Simulation summary

[r2SCAN] ilmenite-type GeMnO₃ [R3̄]: magnetization M = 0.00 Bohr magnetons per atom
[LDA] Co₂GaGe [Fm3̄m], on the lattice of Co2AlGe: magnetization M = 0.26 Bohr magnetons per atom
[rev-vdW-DF2] alpha-SeSn [Pnma], +6.75% shear strain between [100] and [001]: mh* (harmonic average over directions) = 0.253 m_e, E(ε) − E(0) = 5.424 meV/atom, τ = 0.920 GPa; vs measured: unstrained SeSn (orthorhombic Pnma (layered, black-phosphorus-like)): hole mass 0.2 m_e (Shubnikov-de Haas oscillations)
[SCAN+rVV10] Ge₄MoW [F222]: theoretical band gap = 0.00 eV
[HSE06+D3(BJ)] C2H6O6 [P21/c]: theoretical minimum direct band gap = 5.464 eV
[PBEsol+SOC] CoFe₂Mn₃ [P2/m]: magnetization M = 0.00 Bohr magnetons per atom
[LDA] alpha-AgGaO2 [R-3m] (remark: doubtful: it includes the strain energy of another functional's geometry): enthalpy of formation = -1.50 eV/atom
[r2SCAN+D3(BJ)] BiS [C2/m], at 3 GPa: cell volume per atom = 23.6 A^3/atom
[SCAN+rVV10] BiGaO₆Te [P312]: enthalpy of formation = -1.54 eV/atom
[PBEsol] Cd₆Co [R3̄]: cell volume per atom = 18.5 A^3/atom
[HSE06] AlGaK₄Li₂P₄ [I222], -0.75% biaxial strain in the (001) plane: theoretical band gap = 2.51 eV
[PBEsol] LaO₃Sc [R3̄c]: enthalpy of formation = -3.62 eV/atom
[r2SCAN-L] Ga₂Ge₂NY₂ [I4/mmm]: density of states N(E) averaged over approximately EF ± 0.2 eV = 0.334 states/eV per atom
[LDA (VWN)] FeGe₄La₂Pd [Amm2], no spin: theoretical band gap = 0.00 eV
[r2SCAN] Au₂CuLa₂Pt₃ [Cm], +2.4% biaxial strain in the (001) plane: cell volume per atom = 20.9 A^3/atom
[rSCAN] C₃Si [Pmma], +1.5% biaxial strain in the (001) plane: E(ε) − E(0) = 5.995 meV/atom, mean in-plane stress σ∥ (positive = tensile) = 9.057 GPa